NaFe(TeO3)2 (Pbca): theory against experiment

### Volume
| source | value | notes |
|---|---|---|
| r2SCAN+U | 13.89 Å³/atom | calculated |
| experiment | 13.78 Å³/atom | 293 K, diffraction |